Pb2Sn4S4TeSe (Cm), 2 + 2 superlattice
functional: r2SCAN
volume: 29.8 Å³/atom

InNi₂Pr (#51)
functional: r2SCAN
volume: 18.6 Å³/atom

Pd₃TaMg₂ (#123)
functional: PBEsol
volume: 15.6 Å³/atom

GeZrO3 (R3m)
functional: SevenNet-l3i5 (machine-learned potential)
volume: 15.1 Å³/atom

SnCo₂Mn (#123)
functional: vdW-DF2
volume: 14.5 Å³/atom
experimental value: SnCo2Mn (Fm-3m): volume = 13.57 Å³/atom (diffraction)

δ-AuSn (P63/mmc)
functional: r2SCAN
volume: 23.0 Å³/atom
experimental value: volume = 22.35 Å³/atom (diffraction)

Ag8InSbBi2 (P-4m2), 1 + 1 superlattice
functional: r2SCAN
volume: 21.0 Å³/atom

PtCo₃ (#123)
functional: PBEsol
volume: 11.7 Å³/atom

Ga₂PtPdLa₂N₂ (#115), superlattice with 1/1 periodicity
functional: BEEF-vdW
volume: 18.2 Å³/atom

GaCuSrN (#129)
functional: HSE12s
volume: 17.5 Å³/atom

AuPtAg₄ (#164), superlattice with 2/2 periodicity
functional: r2SCAN
volume: 16.9 Å³/atom

Ir₄CaSr₂Ba (#6), superlattice with 1/1 periodicity
functional: PBEsol
volume: 26.9 Å³/atom

Zn₂Mg₂SSe₃ (#113), superlattice with 2/2 periodicity
functional: PET-OMAD-S+D3(BJ) (machine-learned potential)
volume: 22.6 Å³/atom

tetragonal RuNb
functional: SevenNet-l3i5 (machine-learned potential)
volume: 16.2 Å³/atom
experimental value: volume = 15.21 Å³/atom (diffraction)

Cs₂Cd₂SbBi (#99)
functional: r2SCAN
volume: 38.2 Å³/atom

chalcopyrite GaCuS₂
functional: BEEF-vdW
volume: 19.5 Å³/atom
experimental value: volume = 18.72 Å³/atom (diffraction)

BiCs₂SbS₄ (#156), superlattice with 3/3 periodicity
functional: PBEsol
volume: 29.0 Å³/atom

W₂BC₂ (#44)
functional: PET-MAD-S 1.6 (machine-learned potential)
volume: 9.3 Å³/atom

Cu₂PtAg (#10), superlattice with 3/3 periodicity
functional: EAM (force field)
volume: 13.8 Å³/atom

PdNiCo₈ (#47), superlattice with 1/1 periodicity
functional: PBEsol
volume: 10.9 Å³/atom

MoWFe2Pt4 (P4/mmm), 2 + 2 superlattice
functional: LDA
volume: 13.9 Å³/atom

AuAgSr₂Ba₂O₄F₂ (#8), superlattice with 2/2 periodicity
functional: PBEsol
volume: 20.3 Å³/atom

PtPdZrSiGe (#21), superlattice with 1/1 periodicity
functional: r2SCAN
volume: 16.5 Å³/atom

YSrO₂Br (#107)
functional: HSE06
volume: 21.4 Å³/atom

GaAlNb₂ (#119), superlattice with 1/1 periodicity
functional: PBEsol
volume: 16.4 Å³/atom

AuRhTa (#107)
functional: PET-OMAD-S (machine-learned potential)
volume: 15.9 Å³/atom

CuPdTe₂Se₂ (#3), superlattice with 4/4 periodicity
functional: r2SCAN
volume: 23.3 Å³/atom

In₃AuPt (#10), superlattice with 1/1 periodicity
functional: PBEsol
volume: 20.9 Å³/atom

PtIr₃Ba₂ (#166)
functional: SOGGA
volume: 19.5 Å³/atom

Cd₄SSeTe₂ (#82)
functional: PBEsol
volume: 29.8 Å³/atom

Hg₂Cd₂Mg₂S₄TeSe (#8), superlattice with 2/2 periodicity
functional: PET-OMat-S (machine-learned potential)
volume: 27.6 Å³/atom

Nb2Co4AlGa (P4/mmm), 1 + 1 superlattice
functional: MACE-MPA-0 (machine-learned potential)
volume: 13.0 Å³/atom